GGA-PBEsol predicts that Fe3Sn4 (#12) has a N(E) within ~0.4 eV of EF of 0.703 states/eV per atom and a maximum spin magnetic moment on a single atom of 2.098 μ_B.

MS0 gives Sn3Te4 (#14) a N(E) within ~0.4 eV of EF of 0.461 states/eV per atom.

GGA-PBEsol predicts that MnPt14Sn (#123) has a N(E) within ~0.4 eV of EF of 1.095 states/eV per atom, an electron spin polarization in an energy window around EF of 5.63 % and a maximum spin magnetic moment on a single atom of 3.752 μ_B.

EV93 predicts that Ta8Nb2Pd (#12) has a N(E) within ~0.4 eV of EF of 0.966 states/eV per atom.

HISS gives Zr5TaRu8Ga2 (P2/m) (+2.4% biaxial strain in the (100) plane, other dimensions held) a N(E) within ~0.4 eV of EF of 0.254 states/eV per atom.

BEEF-vdW predicts that Nb5Mo3 (#123) has a N(E) within ~0.4 eV of EF of 0.870 states/eV per atom.

vdW-DF2 predicts that ordered CuCo2Sn0.75Si0.25 (#166) (under 4 GPa) (remark: doubtful: the average over energy may be far from the value at the Fermi level itself, and can even change the other way) has a N(E) within ~0.4 eV of EF of 0.960 states/eV per atom.

r2SCAN+SOC predicts that Zr3VC2P2 (P-3m1) has a N(E) within ~0.4 eV of EF of 0.392 states/eV per atom.

HSE06+D3(BJ) gives TaW3Se8 (#187) (-1% strain applied along the [11-20] axis) a N(E) within ~0.4 eV of EF of 0.150 states/eV per atom.

GGA-PBEsol gives YTi3N4 (P63/mmc) (on the lattice of YHf3N4) a N(E) within ~0.4 eV of EF of 0.459 states/eV per atom, a shear modulus (VRH average) of 104.4 GPa, an E_VRH of 244.8 GPa, a C11 of 267.3 GPa, a C12 of 61.63 GPa and a C13 of 39.96 GPa.

HSE gives TaW4MoN6 (#187) a N(E) within ~0.4 eV of EF of 0.384 states/eV per atom.

r²SCAN gives TiRhCoIn (I-4m2) a N(E) within ~0.4 eV of EF of 0.357 states/eV per atom and a maximum spin magnetic moment on a single atom of 1.483 μ_B.

SCAN+rVV10 predicts that La5Zn2Sn (I4/mcm) has a N(E) within ~0.4 eV of EF of 1.089 states/eV per atom.

r2SCAN+D3(BJ) predicts that Sn4Se5Te3 (P3m1) (on the lattice of W4Se5Te3) has a N(E) within ~0.4 eV of EF of 0.520 states/eV per atom.

rMS-RPBEl predicts that NiPtSi4 (#18) has a N(E) within ~0.4 eV of EF of 0.334 states/eV per atom.

N12 gives Mn3Sn2 (#62) a N(E) within ~0.4 eV of EF of 1.036 states/eV per atom, an electron spin polarization in an energy window around EF of -3.25 % and a maximum spin magnetic moment on a single atom of 2.217 μ_B. As measured, it has an ordered moment of 2.3 μB (powder, for Mn, neutron diffraction at low temperature).